{"compound": "Ca3GeO", "space_group": "#74", "system": "+0.75% uniaxial strain along [010]", "method": "MS-PBEl", "calculated E_gap [eV]": 0.32, "measured": "Ca3GeO (Imma): optical gap 0.8 eV (from a Tauc plot for a direct gap, at room temperature, by diffuse reflectance, on a pressed powder)"}
{"compound": "Ni3AuSn2Sb", "space_group": "Cm", "method": "r²SCAN", "near-Fermi-level density of states (DOS, window half-width ≈ 0.2 eV) [states/eV per atom]": 0.455}
{"compound": "Sc4Ag2InAl", "space_group": "#166", "method": "PET-OMat-S (machine-learned potential)", "volume [A^3/atom]": 20.9}
{"compound": "Co3Ni3Al5Ge", "space_group": "#35", "method": "MACE-MPA-0 (machine-learned potential)", "volume [A^3/atom]": 11.9}
{"compound": "face-centered cubic Ar", "system": "at 1.5 GPa", "method": "r²SCAN", "direction-averaged hole mass mh (harmonic mean) [m0]": 2.194}
{"compound": "wolframite-type GaTaO4", "space_group": "#13", "system": "-1% biaxial strain in the (010) plane", "method": "HSE", "remark": "doubtful", "direction-averaged hole mass mh (harmonic mean) [m0]": 1.248}
{"compound": "ZrB", "space_group": "#62", "system": "on the lattice of TiB", "method": "r²SCAN", "bulk modulus K [GPa]": 366}
{"compound": "Ag3In", "space_group": "#139", "method": "BLYP", "volume [A^3/atom]": 20.7, "measured": "Ag3In (Pm-3m): volume 17.79 Å³/atom (diffraction)"}
{"compound": "Cu2SiSe3", "space_group": "#9", "method": "HSE", "calculated E_gap [eV]": 1.43}
{"compound": "Y6CuAuAl4", "space_group": "I4/mmm", "system": "on the lattice of Sc6CuAuAl4", "method": "HSEsol", "calculated E_gap [eV]": 0.00}
{"compound": "LaZn3O4", "space_group": "#223", "method": "SevenNet-0 (machine-learned potential)", "heat of formation [eV/atom]": -1.77}
{"compound": "SrHOCl", "space_group": "C2/m", "method": "PBE0-1/3", "calculated smallest valence-to-conduction band gap at the same k-point [eV]": 7.941}